Calculations on ScHfPt4Al2 (space group P-6m2) with DFT (r2SCAN) yield a mean atomic volume of 17 A^3/atom.

Measurements on Ba2In2O5 (Ima2) find a volume of 16.97 Å³/atom (diffraction). With DFT (r2SCAN), we obtain for Ba2In2O5 (barium indium oxide) (space group Pmm2) a mean atomic volume of 17 A^3/atom.

Calculations on Cl6HIrK (space group P1) with r2SCAN+rVV10 yield a mean atomic volume of 24 A^3/atom.

With r2SCAN+rVV10, we obtain for C8H14CaCl2N6O4 (space group P-1) a mean atomic volume of 11 A^3/atom.